Relaxed structures from a DFT study of Zn on C's site in Si2CN4 (Aea2)

They can include metastable forms and reference structures, such as a clean host or a free molecule. Learned potentials proposed many of the starting structures, and made any amorphous part.

A periodic cell (C11N48Si24Zn, charge +1, atomic moments summing to 0.7 μB), relaxed in r2SCAN with forces of up to 0.30 eV/Å left:
84
Lattice="10.9346 0 0 5.4673 -6.963 -7.2743 5.4673 6.963 -7.2743" pbc="T T T"
C 16.345 0.046 -14.306
Zn 12.305 -0.569 -13.852
N 13.719 -1.023 -12.2
N 19.403 -1.143 -12.036
C 19.159 0.035 -11.944
C 13.736 0.163 -11.867
N 18.929 1.213 -11.807
N 13.667 1.339 -11.646
Si 7.631 -4.109 -9.724
Si 13.108 -4.097 -9.688
Si 10.355 -2.813 -9.696
Si 15.856 -2.805 -9.662
Si 11.381 2.831 -9.704
Si 16.893 2.812 -9.725
Si 8.671 4.209 -9.706
Si 14.107 4.199 -9.686
N 10.753 -1.18 -9.53
C 10.855 0.021 -9.495
N 16.275 -1.197 -9.356
C 16.41 0 -9.412
N 10.959 1.222 -9.409
N 16.547 1.198 -9.4
N 7.463 3.206 -8.966
N 12.9 3.184 -8.96
N 15.62 3.731 -8.985
N 10.186 3.84 -8.964
N 11.587 -3.761 -8.94
N 17.051 -3.83 -8.939
N 8.842 -3.151 -8.936
N 14.329 -3.153 -8.937
Si 11.425 -4.106 -7.258
Si 14.199 -2.85 -7.252
Si 8.729 -2.766 -7.267
Si 12.988 2.749 -7.295
Si 7.689 2.838 -7.315
Si 15.677 3.948 -7.333
Si 10.357 4.2 -7.293
Si 6.042 -4.229 -7.246
N 13.298 1.117 -7.054
N 10.985 -5.717 -6.99
N 8.39 -1.128 -7.034
C 13.603 -0.051 -7.026
C 8.15 0.046 -7.035
N 7.895 1.226 -6.971
N 10.756 5.809 -7.006
N 13.915 -1.211 -6.941
N 6.155 -5.855 -6.833
N 12.95 -3.79 -6.523
N 7.521 -3.702 -6.486
N 15.693 -3.3 -6.524
N 10.242 -3.096 -6.513
N 11.517 3.187 -6.526
N 6.17 3.259 -6.48
N 14.238 3.668 -6.534
N 8.836 3.842 -6.537
N 5.877 4.821 -6.525
Si 4.897 -2.838 -4.874
Si 8.686 4.243 -4.865
Si 14.161 4.155 -4.872
Si 13.094 -4.127 -4.843
Si 7.658 -4.033 -4.812
Si 10.385 -2.718 -4.836
Si 5.971 2.822 -4.773
Si 11.381 2.902 -4.834
N 5.311 -1.202 -4.688
C 5.495 -0.014 -4.705
N 5.695 1.179 -4.696
N 10.846 -1.116 -4.571
C 10.91 0.09 -4.571
N 10.981 1.293 -4.506
N 6.116 -3.771 -4.092
N 11.567 -3.757 -4.108
N 3.368 -3.12 -4.106
N 8.833 -2.999 -4.099
N 7.466 3.313 -4.074
N 12.892 3.295 -4.101
N 4.692 3.706 -4.072
N 10.184 3.919 -4.093
N 2.669 1.236 -2.391
N 8.003 1.219 -2.266
C 2.728 0.045 -2.248
C 8.175 0.034 -2.146
N 2.788 -1.151 -2.029
N 8.357 -1.153 -1.967

A periodic cell (C23N96Si48Zn, charge -2), relaxed in r2SCAN with forces of up to 0.14 eV/Å left:
168
Lattice="0 -13.9259 0 0 0 -14.5487 10.9346 -6.963 -7.2743" pbc="T T T"
N 10.225 -17.038 -21.068
Si 7.67 -18.132 -19.383
Si 10.362 -16.685 -19.384
Si 8.736 -9.812 -19.447
C 10.87 -13.864 -19.169
C 8.169 -7.022 -19.151
N 10.555 -15.027 -19.096
N 8.262 -8.22 -19.119
N 8.048 -5.82 -19.09
N 7.521 -10.797 -18.669
N 10.237 -10.15 -18.653
N 8.851 -17.12 -18.64
Si 8.711 -16.766 -16.967
Si 7.688 -11.124 -16.993
Si 4.998 -9.763 -17.036
Si 10.414 -9.783 -16.994
N 5.567 -8.168 -16.96
Si 5.976 -4.16 -16.962
C 5.559 -6.971 -16.824
C 10.913 -6.955 -16.775
N 8.303 -15.146 -16.684
C 8.192 -13.946 -16.727
N 8.079 -12.745 -16.701
N 10.806 -8.16 -16.715
N 5.579 -5.775 -16.651
N 6.167 -10.769 -16.252
N 3.474 -9.97 -16.251
N 7.496 -17.737 -16.216
N 10.227 -17.108 -16.213
N 8.898 -10.145 -16.239
N 4.781 -3.154 -16.225
Si 5.996 -11.095 -14.571
Si 8.746 -9.81 -14.562
Si 3.423 -9.403 -14.587
N 3.709 -7.717 -14.646
Si 7.652 -18.101 -14.545
Si 10.392 -16.778 -14.54
Si 4.955 -16.717 -14.545
C 3.134 -6.668 -14.462
Si 2.185 -3.998 -14.543
Si 0.799 -10.68 -14.449
N 5.461 -15.122 -14.312
C 5.52 -13.917 -14.326
N 5.603 -12.717 -14.284
N 8.377 -8.186 -14.268
C 8.201 -6.995 -14.31
N 8.029 -5.802 -14.291
N 10.765 -15.149 -14.245
N 2.597 -5.611 -14.244
Zn 0.52 -13.671 -13.879
N 6.137 -17.742 -13.797
N 8.877 -17.141 -13.79
N 7.534 -10.79 -13.834
N 10.263 -10.171 -13.816
N 4.826 -10.097 -13.826
N 0.673 -3.707 -13.824
N 3.427 -3.041 -13.798
N 1.352 -12.079 -13.685
N 2.052 -9.768 -13.702
Si 2.08 -11.154 -12.336
Si 7.673 -11.152 -12.158
Si 0.543 -4.091 -12.171
Si 8.725 -16.798 -12.11
Si 4.909 -9.843 -12.128
Si 10.403 -9.811 -12.134
Si 5.985 -4.199 -12.123
Si 3.285 -2.731 -12.104
C 8.191 -13.982 -11.903
N 8.053 -12.786 -11.916
N 10.757 -8.173 -11.888
C 5.459 -7.024 -11.869
N 5.62 -5.825 -11.88
N 0.228 -5.732 -11.897
N 8.329 -15.179 -11.832
N 3.035 -15.04 -11.773
N 5.3 -8.214 -11.794
C 2.792 -13.849 -11.648
N 2.567 -12.681 -11.466
N 7.515 -17.784 -11.378
N 10.247 -17.133 -11.36
N 6.159 -10.81 -11.412
N 0.675 -10.625 -11.363
N 3.415 -10.248 -11.427
N 8.893 -10.2 -11.404
N 2.05 -3.719 -11.391
N 4.791 -3.212 -11.372
Si 3.242 -9.869 -9.781
Si 7.684 -18.137 -9.697
Si 4.949 -16.805 -9.696
Si 10.401 -16.738 -9.684
Si 5.989 -11.165 -9.738
Si 0.518 -11.09 -9.742
Si 8.718 -9.831 -9.721
Si 2.204 -4.178 -9.742
N 8.234 -8.22 -9.57
C 2.723 -7.02 -9.555
C 5.477 -13.993 -9.467
N 5.64 -12.801 -9.48
N 0.075 -12.715 -9.486
N 2.89 -8.213 -9.515
C 8.166 -7.023 -9.496
N 2.558 -5.82 -9.535
N 5.317 -15.187 -9.389
N 10.676 -15.082 -9.449
N 8.064 -5.822 -9.397
N 8.891 -17.152 -8.957
N 2.018 -10.77 -8.95
N 7.498 -10.812 -8.982
N 4.755 -10.217 -8.987
N 10.216 -10.147 -8.964
N 0.698 -3.804 -8.968
N 3.435 -3.251 -8.952
N 6.164 -17.779 -8.947
Si 8.715 -16.799 -7.279
Si 7.664 -11.17 -7.303
Si 2.181 -11.14 -7.292
Si 4.921 -9.85 -7.318
Si 10.36 -9.615 -7.269
Si 0.547 -4.168 -7.295
Si 6.008 -4.215 -7.271
Si 3.28 -2.864 -7.288
N 8.186 -15.211 -7.066
C 2.734 -13.964 -7.063
C 8.089 -14.01 -7.091
N 7.959 -12.815 -7.062
N 5.295 -8.22 -7.069
C 5.455 -7.027 -7.067
N 2.921 -15.155 -7.04
N 2.551 -12.772 -7.023
N 10.403 -8.04 -6.964
C 0.003 -6.993 -7.035
N 0.176 -5.8 -7.033
N 5.599 -5.831 -7.005
N 6.135 -10.81 -6.56
N 7.522 -17.801 -6.519
N 0.677 -10.782 -6.513
N 8.871 -10.26 -6.535
N 3.408 -10.183 -6.547
N 2.053 -3.81 -6.527
N 4.79 -3.231 -6.533
Si 4.95 -16.784 -4.862
Si 6.012 -11.151 -4.88
Si 3.281 -9.797 -4.878
Si 0.549 -11.12 -4.826
Si 2.211 -4.145 -4.842
N 5.365 -15.168 -4.623
C 5.5 -13.97 -4.638
N 5.638 -12.775 -4.592
N 2.958 -8.151 -4.64
C 2.783 -6.959 -4.636
N 2.618 -5.765 -4.577
C 0.017 -0.02 -4.602
N 0.216 -12.756 -4.542
N 6.14 -17.77 -4.098
N 2.05 -10.704 -4.086
N 4.788 -10.19 -4.14
N 0.696 -3.794 -4.103
N 3.424 -3.155 -4.11
Si 2.257 -10.998 -2.388
Si 0.53 -4.103 -2.404
Si 3.278 -2.744 -2.438
N 2.998 -15.016 -2.221
C 2.837 -13.818 -2.216
N 2.702 -12.621 -2.172
C 0.004 -6.939 -2.184
N 0.267 -5.764 -2.149
N 2.043 -3.669 -1.683
N 0.74 -10.65 -1.639

A periodic cell (C23N96Si48Zn, atomic moments summing to 1.4 μB), relaxed in r2SCAN with forces of up to 0.24 eV/Å left:
168
Lattice="0 -13.9259 0 0 0 -14.5487 10.9346 -6.963 -7.2743" pbc="T T T"
N 10.24 -16.816 -21.061
Zn 10.883 -6.99 -20.994
Si 7.645 -18.066 -19.382
Si 10.363 -16.683 -19.355
Si 8.801 -9.775 -19.436
N 8.595 -8.095 -19.281
C 8.245 -6.94 -19.188
N 7.953 -5.779 -19.064
N 10.69 -15.108 -18.874
N 7.527 -10.65 -18.661
N 10.293 -10.171 -18.663
N 8.861 -17.113 -18.63
Si 8.706 -16.736 -16.957
Si 7.696 -11.082 -17
Si 4.948 -9.782 -16.98
Si 10.437 -9.793 -16.985
Si 5.983 -4.137 -16.965
C 8.192 -13.916 -16.765
N 8.077 -12.716 -16.802
N 8.305 -15.115 -16.678
N 5.309 -8.156 -16.702
N 10.812 -8.162 -16.747
C 5.455 -6.959 -16.741
N 5.604 -5.764 -16.722
N 7.499 -17.719 -16.216
N 10.229 -17.098 -16.219
N 6.18 -10.743 -16.238
N 3.441 -10.159 -16.232
N 8.92 -10.139 -16.23
N 4.778 -3.165 -16.209
Si 6.02 -11.117 -14.565
Si 3.268 -9.805 -14.557
Si 8.753 -9.784 -14.554
Si 2.26 -4.203 -14.554
Si 7.66 -18.08 -14.544
Si 4.932 -16.749 -14.53
Si 10.389 -16.74 -14.544
Si 0.454 -10.928 -14.546
C 2.855 -6.986 -14.362
N 2.841 -5.782 -14.395
N 10.758 -15.114 -14.281
C 5.491 -13.94 -14.309
N 5.679 -12.75 -14.322
N 2.882 -8.188 -14.272
N 8.377 -8.161 -14.295
C 8.212 -6.968 -14.314
N 8.049 -5.774 -14.276
N 0.445 -1.616 -14.344
N 5.309 -15.13 -14.235
N 6.147 -17.73 -13.791
N 8.874 -17.104 -13.799
N 2.015 -10.735 -13.82
N 7.529 -10.748 -13.805
N 4.78 -10.18 -13.811
N 10.264 -10.142 -13.797
N 0.706 -4.098 -13.786
N 3.415 -3.175 -13.781
Si 2.152 -11.116 -12.153
Si 8.714 -16.753 -12.124
Si 7.681 -11.106 -12.125
Si 4.923 -9.814 -12.136
Si 10.416 -9.781 -12.121
Si 0.58 -4.223 -12.079
Si 6.001 -4.171 -12.116
Si 3.288 -2.827 -12.108
N 2.412 -12.778 -11.956
N 8.333 -15.127 -11.863
C 2.703 -13.949 -11.897
C 8.197 -13.93 -11.89
N 8.06 -12.732 -11.858
N 5.257 -8.179 -11.876
N 10.786 -8.157 -11.853
C 5.447 -6.988 -11.892
N 5.633 -5.798 -11.851
N 2.95 -15.123 -11.796
C 0.003 -6.97 -11.645
N 0.249 -5.795 -11.593
N 7.514 -17.733 -11.368
N 10.236 -17.102 -11.384
N 6.157 -10.758 -11.386
N 0.653 -10.729 -11.388
N 3.413 -10.211 -11.389
N 8.895 -10.131 -11.376
N 2.082 -3.793 -11.355
N 4.798 -3.196 -11.363
Si 7.666 -18.101 -9.69
Si 4.956 -16.746 -9.693
Si 10.365 -16.736 -9.713
Si 0.507 -11.097 -9.708
Si 5.991 -11.102 -9.708
Si 3.246 -9.799 -9.724
Si 8.76 -9.805 -9.688
Si 2.236 -4.151 -9.68
C 0.006 -13.926 -9.488
C 5.482 -13.924 -9.469
N 0.133 -12.727 -9.461
N 2.868 -8.167 -9.507
C 2.751 -6.967 -9.476
N 7.991 -5.814 -9.469
N 5.336 -15.119 -9.45
N 10.641 -15.102 -9.447
N 5.625 -12.727 -9.431
N 8.505 -8.168 -9.351
C 8.249 -6.989 -9.439
N 2.638 -5.768 -9.389
N 2.024 -10.747 -8.957
N 7.5 -10.731 -8.96
N 10.245 -10.275 -8.956
N 4.762 -10.14 -8.964
N 6.159 -17.72 -8.934
N 8.876 -17.131 -8.941
N 0.713 -3.789 -8.944
N 3.44 -3.163 -8.942
Si 8.685 -16.704 -7.279
Si 2.191 -11.1 -7.28
Si 7.668 -11.095 -7.287
Si 10.492 -9.992 -7.277
Si 4.924 -9.77 -7.29
Si 0.553 -4.145 -7.269
Si 6.002 -4.138 -7.257
Si 3.28 -2.802 -7.271
N 8.111 -15.123 -7.113
C 8.081 -13.92 -7.09
N 10.491 -19.294 -7.048
N 2.891 -15.109 -7.001
C 2.729 -13.916 -7.038
N 2.564 -12.723 -7.017
N 8.029 -12.718 -7.012
N 5.276 -8.14 -7.038
C 0.004 -6.96 -7.032
C 5.443 -6.946 -7.036
N 0.184 -5.769 -6.998
N 5.606 -5.754 -6.972
N 7.523 -17.726 -6.508
N 0.679 -10.742 -6.524
N 6.16 -10.711 -6.536
N 8.931 -10.183 -6.547
N 3.414 -10.136 -6.531
N 2.069 -3.78 -6.527
N 4.792 -3.151 -6.516
Si 6.021 -11.066 -4.86
Si 3.26 -9.781 -4.85
Si 2.229 -4.137 -4.853
Si 4.936 -16.709 -4.841
Si 0.527 -11.105 -4.848
N 5.288 -15.078 -4.58
C 0.006 -13.926 -4.611
C 5.497 -13.891 -4.611
N 0.161 -12.731 -4.587
N 5.711 -12.704 -4.583
N 2.876 -8.157 -4.583
C 2.745 -6.958 -4.618
N 2.616 -5.76 -4.592
N 6.141 -17.682 -4.087
N 2.047 -10.757 -4.1
N 4.782 -10.129 -4.11
N 0.707 -3.79 -4.114
N 3.425 -3.155 -4.094
Si 2.185 -11.09 -2.413
Si 0.579 -4.172 -2.446
Si 3.269 -2.795 -2.415
N 2.933 -15.086 -2.188
C 2.695 -13.907 -2.167
C 0.007 -6.974 -2.218
N 0.307 -5.809 -2.2
N 2.46 -12.724 -2.089
N 0.696 -10.643 -1.678
N 2.066 -3.777 -1.669

A periodic cell (C23N96Si48Zn, charge +2), relaxed in r2SCAN:
168
Lattice="0 -13.9259 0 0 0 -14.5487 10.9346 -6.963 -7.2743" pbc="T T T"
N 10.24 -17.383 -21.088
Si 10.355 -16.8 -19.458
Si 7.617 -18.126 -19.38
N 10.71 -15.132 -19.362
Si 8.709 -9.837 -19.426
N 8.442 -8.179 -19.33
C 8.186 -7.005 -19.218
N 7.939 -5.833 -19.067
N 8.862 -17.149 -18.665
N 7.466 -10.727 -18.653
N 10.196 -10.233 -18.633
Si 8.703 -16.748 -16.991
Si 7.649 -11.097 -16.979
Si 10.382 -9.804 -16.972
Si 4.947 -9.721 -17.026
Si 5.941 -4.102 -16.959
N 8.358 -15.11 -16.775
C 8.184 -13.917 -16.77
N 10.784 -8.177 -16.773
N 5.355 -8.098 -16.811
N 8.014 -12.723 -16.71
C 5.425 -6.896 -16.745
N 5.489 -5.696 -16.616
N 3.421 -10.07 -16.256
N 7.464 -17.682 -16.223
N 10.209 -17.129 -16.23
N 6.131 -10.706 -16.248
N 8.869 -10.132 -16.224
N 4.738 -3.064 -16.229
Zn 1.416 -14.624 -14.761
Si 7.63 -18.07 -14.553
Si 4.953 -16.649 -14.554
Si 5.981 -11.046 -14.574
Si 3.332 -9.59 -14.609
Si 2.265 -4.065 -14.564
Si 10.366 -16.762 -14.55
Si 0.716 -11.177 -14.527
Si 8.725 -9.78 -14.545
N 3.211 -7.912 -14.504
N 10.749 -15.142 -14.285
N 5.365 -15.049 -14.256
C 5.455 -13.847 -14.307
N 5.51 -12.646 -14.288
N 8.358 -8.157 -14.253
C 8.162 -6.968 -14.309
C 2.859 -6.783 -14.34
N 7.963 -5.778 -14.302
N 1.275 -12.799 -14.064
N 2.525 -5.64 -14.118
N 0.402 -2.031 -13.853
N 6.105 -17.684 -13.809
N 8.854 -17.121 -13.79
N 7.502 -10.763 -13.824
N 2.01 -10.288 -13.788
N 10.237 -10.161 -13.8
N 4.792 -10.05 -13.82
N 0.74 -3.641 -13.769
N 3.394 -3.006 -13.808
N 2.084 -12.703 -12.789
C 2.498 -13.822 -12.333
Si 7.649 -11.156 -12.159
Si 2.148 -10.906 -12.22
Si 8.712 -16.798 -12.104
Si 4.942 -9.771 -12.131
Si 10.388 -9.827 -12.118
C 0.009 -6.987 -12.076
N 0.251 -5.798 -12.054
Si 0.535 -4.146 -12.068
Si 5.947 -4.133 -12.138
Si 3.265 -2.737 -12.111
N 2.879 -14.902 -12.016
C 8.184 -13.981 -11.876
N 7.978 -12.792 -11.906
C 5.345 -6.938 -11.866
N 5.475 -5.739 -11.888
N 8.387 -15.168 -11.782
N 10.787 -8.215 -11.798
N 5.188 -8.135 -11.783
N 7.468 -17.767 -11.382
N 10.219 -17.224 -11.367
N 0.688 -10.688 -11.371
N 6.15 -10.744 -11.403
N 3.454 -10.281 -11.362
N 8.862 -10.194 -11.393
N 2.03 -3.66 -11.356
N 4.765 -3.092 -11.374
Si 7.625 -18.183 -9.72
Si 10.413 -16.916 -9.689
Si 4.943 -16.75 -9.669
Si 0.508 -11.105 -9.706
Si 5.936 -11.133 -9.741
Si 8.681 -9.896 -9.719
Si 3.238 -9.803 -9.705
Si 2.204 -4.129 -9.688
N 0.18 -12.752 -9.55
N 2.823 -8.171 -9.571
C 2.707 -6.969 -9.579
N 2.584 -5.768 -9.563
C 5.406 -13.94 -9.473
N 5.46 -12.738 -9.538
N 7.909 -5.92 -9.513
C 0.004 -0.019 -9.541
N 10.865 -15.302 -9.381
N 5.329 -15.139 -9.359
C 8.183 -7.09 -9.444
N 8.48 -8.261 -9.308
N 8.896 -17.289 -8.96
N 7.453 -10.853 -8.972
N 2.02 -10.757 -8.957
N 10.184 -10.373 -8.986
N 4.757 -10.131 -8.971
N 0.678 -3.804 -8.952
N 6.133 -17.764 -8.949
N 3.418 -3.174 -8.939
Si 8.746 -16.924 -7.291
Si 7.555 -11.284 -7.305
Si 2.18 -11.104 -7.281
Si 10.231 -10.014 -7.348
Si 4.915 -9.794 -7.292
Si 0.525 -4.166 -7.27
Si 5.952 -4.179 -7.262
Si 3.248 -2.801 -7.265
N 8.491 -15.261 -7.054
C 8.181 -14.096 -7.091
N 7.881 -12.923 -7.081
N 2.879 -15.104 -7.019
C 2.735 -13.908 -7.036
N 2.599 -12.711 -6.995
N 5.359 -8.193 -7.006
C 0 -6.987 -7.036
C 5.437 -6.989 -7.031
N 0.194 -5.797 -7.003
N 5.518 -5.787 -6.995
N 3.38 -10.095 -6.562
N 7.477 -17.796 -6.517
N 0.652 -10.782 -6.545
N 6.083 -10.829 -6.547
N 8.805 -10.343 -6.538
N 2.035 -3.774 -6.52
N 4.761 -3.167 -6.513
Si 0.531 -11.155 -4.875
Si 5.955 -11.103 -4.853
Si 3.24 -9.72 -4.894
Si 4.915 -16.71 -4.842
Si 2.208 -4.116 -4.846
N 5.315 -15.102 -4.551
C 5.458 -13.905 -4.577
N 0.294 -12.807 -4.591
N 2.888 -8.093 -4.625
C 2.796 -6.893 -4.614
C 0.06 -0.064 -4.597
N 5.596 -12.712 -4.518
N 2.721 -5.69 -4.534
N 6.103 -17.714 -4.092
N 2.023 -10.68 -4.131
N 4.748 -10.104 -4.138
N 0.665 -3.867 -4.107
N 3.361 -3.045 -4.091
Si 2.261 -11.073 -2.489
Si 0.542 -4.301 -2.454
N 2.874 -12.699 -2.442
Si 3.206 -2.753 -2.412
C 2.81 -13.869 -2.249
C 0.109 -7.145 -2.162
N 0.314 -5.95 -2.151
N 2.654 -15.058 -1.887
N 0.719 -10.98 -1.691
N 2.022 -3.779 -1.68

A periodic cell (C23N96Si48Zn, charge -1, atomic moments summing to 0.7 μB), relaxed in r2SCAN with forces of up to 0.11 eV/Å left:
168
Lattice="0 -13.9259 0 0 0 -14.5487 10.9346 -6.963 -7.2743" pbc="T T T"
N 10.214 -16.991 -21.07
Si 7.66 -18.086 -19.383
Si 10.36 -16.668 -19.377
Si 8.728 -9.801 -19.422
C 10.864 -13.846 -19.166
N 8.352 -8.169 -19.201
C 8.188 -6.976 -19.175
N 10.578 -15.013 -19.09
N 8.032 -5.783 -19.091
N 7.513 -10.759 -18.662
N 10.245 -10.111 -18.661
N 8.851 -17.095 -18.635
Si 8.71 -16.75 -16.956
Si 7.685 -11.111 -16.986
Si 4.994 -9.753 -17.031
Si 10.417 -9.761 -16.986
Si 5.974 -4.144 -16.965
N 5.551 -8.155 -16.934
C 10.924 -20.864 -16.777
C 5.547 -6.956 -16.817
N 8.303 -15.13 -16.677
C 8.195 -13.931 -16.729
N 8.086 -12.729 -16.717
N 10.81 -8.142 -16.717
N 5.569 -5.758 -16.661
N 6.165 -10.759 -16.251
N 3.47 -9.982 -16.251
N 7.493 -17.725 -16.215
N 10.226 -17.096 -16.207
N 8.897 -10.127 -16.244
N 4.776 -3.141 -16.229
Si 6.002 -11.091 -14.57
Si 8.745 -9.801 -14.561
Si 3.43 -9.444 -14.59
N 3.627 -7.751 -14.613
Si 2.195 -4.016 -14.551
Si 7.652 -18.094 -14.544
Si 10.393 -16.768 -14.53
Si 4.954 -16.711 -14.55
Si 0.739 -10.725 -14.445
C 3.07 -6.696 -14.436
N 5.433 -15.113 -14.303
C 5.507 -13.909 -14.326
N 5.593 -12.708 -14.29
N 8.369 -8.181 -14.26
C 8.194 -6.989 -14.308
N 8.023 -5.797 -14.295
N 10.764 -15.142 -14.233
N 2.543 -5.631 -14.223
Zn 0.419 -13.701 -13.869
N 6.135 -17.731 -13.8
N 8.876 -17.137 -13.786
N 7.539 -10.795 -13.837
N 10.265 -10.161 -13.824
N 4.839 -10.089 -13.82
N 0.68 -3.681 -13.818
N 3.423 -3.055 -13.807
N 2.078 -9.919 -13.726
N 1.163 -12.126 -13.589
Si 2.079 -11.144 -12.318
Si 7.666 -11.157 -12.161
Si 0.544 -4.08 -12.156
Si 8.726 -16.797 -12.106
Si 4.911 -9.822 -12.12
Si 10.406 -9.815 -12.144
Si 5.981 -4.181 -12.125
Si 3.282 -2.733 -12.116
C 8.192 -13.983 -11.893
N 8.037 -12.789 -11.908
N 10.764 -8.185 -11.868
C 5.457 -7.003 -11.865
N 5.597 -5.801 -11.871
N 0.191 -5.706 -11.905
N 8.348 -15.177 -11.816
N 2.946 -15.041 -11.841
N 5.319 -8.196 -11.796
C 2.812 -13.836 -11.711
N 2.666 -12.653 -11.537
N 7.508 -17.774 -11.375
N 10.244 -17.151 -11.355
N 6.157 -10.799 -11.407
N 0.677 -10.605 -11.356
N 3.407 -10.2 -11.423
N 8.895 -10.208 -11.414
N 2.052 -3.717 -11.395
N 4.789 -3.181 -11.379
Si 3.243 -9.839 -9.773
Si 7.672 -18.125 -9.695
Si 4.944 -16.782 -9.699
Si 10.399 -16.762 -9.683
Si 0.521 -11.067 -9.733
Si 5.982 -11.146 -9.732
Si 8.709 -9.826 -9.747
Si 2.206 -4.163 -9.739
N 8.268 -8.206 -9.591
C 5.478 -13.969 -9.456
N 0.096 -12.7 -9.503
N 2.89 -8.191 -9.481
C 2.725 -6.999 -9.535
C 8.171 -7.011 -9.511
N 2.561 -5.799 -9.528
N 5.307 -15.162 -9.402
N 10.71 -15.114 -9.439
N 5.652 -12.778 -9.443
N 8.055 -5.814 -9.392
N 8.884 -17.145 -8.953
N 7.497 -10.784 -8.978
N 4.756 -10.192 -8.98
N 10.216 -10.191 -8.988
N 0.696 -3.791 -8.975
N 3.429 -3.223 -8.958
N 6.155 -17.759 -8.948
N 2.023 -10.753 -8.949
Si 8.703 -16.76 -7.284
Si 2.185 -11.126 -7.29
Si 7.647 -11.142 -7.303
Si 4.913 -9.82 -7.312
Si 10.34 -9.752 -7.315
N 10.41 -8.075 -7.257
Si 0.545 -4.165 -7.301
Si 5.999 -4.187 -7.27
Si 3.271 -2.843 -7.291
N 8.178 -15.165 -7.091
C 8.104 -13.964 -7.086
C 2.731 -13.948 -7.059
N 5.292 -8.193 -7.058
C 5.452 -6.999 -7.055
N 2.904 -15.141 -7.035
N 2.562 -12.754 -7.019
N 8.01 -12.764 -7.025
C 0.002 -6.987 -7.033
N 0.174 -5.793 -7.041
N 5.609 -5.805 -6.988
N 6.134 -10.78 -6.554
N 7.514 -17.758 -6.518
N 0.679 -10.777 -6.51
N 3.405 -10.163 -6.539
N 8.866 -10.211 -6.53
N 2.054 -3.806 -6.538
N 4.783 -3.204 -6.534
Si 4.938 -16.758 -4.862
Si 6.003 -11.129 -4.877
Si 3.269 -9.789 -4.868
Si 2.217 -4.146 -4.858
Si 0.548 -11.131 -4.827
N 5.343 -15.142 -4.609
C 5.494 -13.947 -4.634
N 5.65 -12.754 -4.596
N 2.934 -8.15 -4.617
C 2.78 -6.955 -4.631
N 2.636 -5.758 -4.584
C 0.024 -0.032 -4.601
N 0.225 -12.769 -4.548
N 6.134 -17.739 -4.098
N 2.049 -10.717 -4.078
N 4.783 -10.172 -4.135
N 0.696 -3.811 -4.118
N 3.413 -3.143 -4.113
Si 2.252 -11.012 -2.384
Si 0.545 -4.146 -2.434
Si 3.269 -2.748 -2.44
N 2.938 -15.033 -2.194
C 2.814 -13.831 -2.195
C 0.02 -6.97 -2.188
N 0.27 -5.791 -2.158
N 2.698 -12.632 -2.138
N 2.039 -3.693 -1.688
N 0.725 -10.693 -1.63
